Calculated properties

[LAK] orthorhombic Al2TaSc (Pmn21): density of states within about 0.2 eV of the Fermi level = 0.537 states/eV per atom
[DFT (PBEsol)] cubic GaLi (Fd-3m), cell parameters taken from LiAl (remark: doubtful): density of states within about 0.2 eV of the Fermi level = 0.162 states/eV per atom
[DFT (PBE)] orthorhombic AlHf3N (Cmcm), +0.75% isotropic strain within the (001) plane: density of states within about 0.2 eV of the Fermi level = 0.484 states/eV per atom, energy relative to the unstrained cell = 1.581 meV/atom, mean in-plane stress, positive in tension = 2.058 GPa
[DFT (PBEsol)] MgHgZn2 (Fm-3m), on the lattice of MgAuZn2: density of states within about 0.2 eV of the Fermi level = 0.282 states/eV per atom, mean Fermi velocity = 11.94 10⁵ m/s
[SCAN] O3-NaNiO2 (R-3m), at 5 GPa: density of states within about 0.2 eV of the Fermi level = 0.478 states/eV per atom, mean Fermi velocity = 1.475 10⁵ m/s, spin polarisation near the Fermi level = 100 %, largest spin moment on one atom = 1.026 μB [experiment: NaNiO2 (monoclinic Jahn-Teller distorted layered structure, C2/m) at ambient pressure: ordered moment 1 μB (powder, for Ni, neutron diffraction)]
[LDA (VWN)] tetragonal AuLi3I4 (I4/mmm): density of states within about 0.2 eV of the Fermi level = 0.092 states/eV per atom
[revTPSS] TlFeO3 (R-3c), -1% biaxial strain in the (10-10) plane: density of states within about 0.2 eV of the Fermi level = 0.436 states/eV per atom, spin polarisation near the Fermi level = -44.80 %, largest spin moment on one atom = 2.846 μB
[DFT-LDA] hexagonal AlIn3 (P-6m2): density of states within about 0.2 eV of the Fermi level = 0.450 states/eV per atom, mean Fermi velocity = 10.92 10⁵ m/s
[r2SCAN meta-GGA] SnP3 (R-3m): density of states within about 0.2 eV of the Fermi level = 0.214 states/eV per atom
[rev-vdW-DF2] tetragonal Cd4S2SeTe (P4mm): density of states within about 0.2 eV of the Fermi level = 0.146 states/eV per atom
[DFT (PBEsol)] orthorhombic Pt2Mo (Immm): density of states within about 0.2 eV of the Fermi level = 0.643 states/eV per atom, mean Fermi velocity = 5.094 10⁵ m/s
[RPBE] orthorhombic TiZrGe2 (Amm2), +2% isotropic strain within the (001) plane: density of states within about 0.2 eV of the Fermi level = 0.464 states/eV per atom
[SCAN] bcc Ta: density of states within about 0.2 eV of the Fermi level = 1.290 states/eV per atom, mean Fermi velocity = 6.264 10⁵ m/s
[DFT (PBEsol)] HfVSiGe (Pmm2), +1.2% biaxial strain in the (001) plane: density of states within about 0.2 eV of the Fermi level = 0.594 states/eV per atom, energy relative to the unstrained cell = 2.276 meV/atom, mean in-plane stress, positive in tension = 2.408 GPa
[DFT (PBE)] monoclinic PdPtGeSi (P21/m): density of states within about 0.2 eV of the Fermi level = 0.286 states/eV per atom
[PBE+D3(BJ)] hexagonal NbYAs2Cl2 (P-6m2), cell parameters taken from BiNbAs2Cl2: density of states within about 0.2 eV of the Fermi level = 0.739 states/eV per atom
[revPBE] CsCl-type CdAu, -0.5% isotropic strain within the (110) plane: density of states within about 0.2 eV of the Fermi level = 0.245 states/eV per atom, mean Fermi velocity = 15.17 10⁵ m/s
[LAK] tetragonal CuSn2 (I4/mmm): density of states within about 0.2 eV of the Fermi level = 0.389 states/eV per atom
[rev-vdW-DF2] trigonal TiSnSe2Te2 (P3m1): density of states within about 0.2 eV of the Fermi level = 0.553 states/eV per atom
[r2SCAN meta-GGA] ZrPd4AuZn2 (R-3m): density of states within about 0.2 eV of the Fermi level = 0.515 states/eV per atom
[SCAN] tetragonal NiAgSrAs2 (I-4m2), +1% isotropic strain within the (001) plane: density of states within about 0.2 eV of the Fermi level = 0.349 states/eV per atom
[r2SCAN meta-GGA] LiAg2Ge (Fm-3m): density of states within about 0.2 eV of the Fermi level = 0.236 states/eV per atom, mean Fermi velocity = 10.78 10⁵ m/s
[DFT (PBE)] K2RuCl3Br3 (R3m), +3% biaxial strain in the (0001) plane: density of states within about 0.2 eV of the Fermi level = 0.666 states/eV per atom, spin polarisation near the Fermi level = -99.99 %, largest spin moment on one atom = 1.429 μB, energy relative to the unstrained cell = 2.769 meV/atom, mean in-plane stress, positive in tension = 0.507 GPa
[r2SCAN meta-GGA] orthorhombic NiTi2Si6 (Immm), cell parameters taken from Co2NiSi6: density of states within about 0.2 eV of the Fermi level = 0.418 states/eV per atom